crystal  space group  system  method  volume per atom [Å³/atom]  lab value
antifluorite K2Te  -  -  PET-MAD-S 1.6+D3(BJ) (machine-learned potential)  43.9  volume 45.15 Å³/atom (diffraction)
AuAg2In2  Aea2  -  DFT (PBEsol)  20.6  -
RuCoSi4  R-3m  -  DFT (PBE)  14.0  -
ZnHgTe2  R3m  -2% biaxial strain in the (0001) plane  DFT (PBE)  32.0  -
HfTiGe2O8  Pm  uniaxial strain ∥ [010]: +0.8%  DFT (PBEsol)  16.9  -
HfTi2NiSi4  Pm  uniaxial strain ∥ [001]: -1.5%  DFT (PBEsol)  14.4  -
Zn2Hg2Se3Te  Pm  -  MACE-MPA-0 (machine-learned potential)  28.7  -
MgBiVO5  P21/c  biaxially strained by +2.4% in the (001) plane  PET-OMat-S (machine-learned potential)  15.0  -